Calculated properties

Experiment gives Cd2GeO4 (Pnma) a = 11.12, b = 6.57, c = 5.19 Å (diffraction, on the paper's own axes).
Q: What does HSEsol give for olivine-type Cd₂GeO₄?
A: The cell length a is 11.095 Å, the b is 6.528 Å and the c is 5.172 Å.

When Pt2Ge (P-62m) is measured, a = 6.68, c = 3.53 Å (Fe2P type).
Task: estimate the MS2 result for Fe2P-type Pt₂Ge [P-62m].
Answer: cell length a 6.724 Å and c 3.462 Å

In experiments on Nd2Te3 (Th3P4 type, I-43d), the band gap is 0.6 eV.
Task: estimate the r²SCANh result for Nd₂Te₃ [Pnma] (structure from r2SCAN with the rVV10 vdW correction) (remark: 4f levels left out).
Answer: theoretical direct band gap 0.54 eV

In experiments on Na3AlF6 (P21/c), a = 5.414 Å (monoclinic alpha phase, 295 K, P21/n setting, diffraction, on the paper's own axes).
Q: What does r2SCAN meta-GGA give for Na₃AlF₆ [P2₁/c]?
A: The cell length a is 5.371 Å, the b is 5.604 Å and the c is 9.383 Å.

Task: estimate the r²SCAN with independent particles and HSE06's gap, where absorption reaches 1 per μm result for Ba₂V₄Te₃O₁₈ [C2/c] (geometry optimized with r2SCAN).
Answer: theoretical optical gap 4.25 eV

In experiments on NiO (Fm-3m), the zone-centre TO phonon is 390 cm⁻¹ (rock-salt, far-IR reflectance).
Task: estimate the r²SCAN+rVV10 result for cubic NiO.
Answer: long-wavelength transverse optical (TO) phonon frequency 396 1/cm

Measurements on Bi3O4Cl (C2/c) find a volume of 18.66 Å³/atom (293 K, diffraction).
Task: estimate the r2SCAN meta-GGA result for Bi₃O₄Cl [C2/c].
Answer: average volume per atom 19.1 Å3/atom

Task: estimate the HSE06+D3 result for rutile-type RuO₂ (remark: in its own antiferromagnetic order).
Answer: net spin moment 0.00 Bohr magnetons per atom

Q: What does HSE06 hybrid DFT give for K₂Au₂SnS₄ [P-1]?
A: The cell length a is 7.498 Å, the b is 8.392 Å, the c is 9.461 Å, the angle between the b and c axes is 71.32 degrees, the lattice angle β is 81.67 degrees and the unit-cell parameter γ is 67.88 degrees.

Task: estimate the B3LYP result for TiBr2 [P-3m1] (remark: it relaxed far from the starting structure).
Answer: average volume per atom 47.9 Å3/atom

Q: What does DFT (PBEsol) give for CdI2-type TiCl₂?
A: The average volume per atom is 20.3 Å3/atom.

In the lab, InN (P63mc) shows a volume of 15.39 Å³/atom (diffraction).
Q: What does optB86b-vdW give for InN?
A: The average volume per atom is 15.8 Å3/atom.

Q: What does rev-vdW-DF2 give for empressite (AgTe)?
A: The heat of formation is -0.01 eV per atom.

Experiment gives SrF2 (Fm-3m) an electronic permittivity of 2.07 (fluorite, 80 K).
Task: estimate the r²SCAN with independent particles and r²SCAN's gap result for cubic SrF₂ [Fm-3m] (geometry optimized with r2SCAN).
Answer: clamped-ion dielectric permittivity ε(∞) 2.23

In experiments on CoTiO3 (R-3), the highest zone-centre phonon is 693 cm⁻¹ (ilmenite, single crystal, 300 K, polarized Raman scattering).
Task: estimate the optB88-vdW result for CoTiO₃ [R-3] (remark: without LO-TO splitting).
Answer: highest phonon wavenumber at q = 0 (without LO–TO splitting) 645 1/cm

Experiment gives SmPd2Al3 (P6/mmm) a volume of 17.76 Å³/atom (diffraction).
Q: What does SCAN give for SmPd2Al3 [P6/mmm]?
A: The average volume per atom is 17.5 Å3/atom.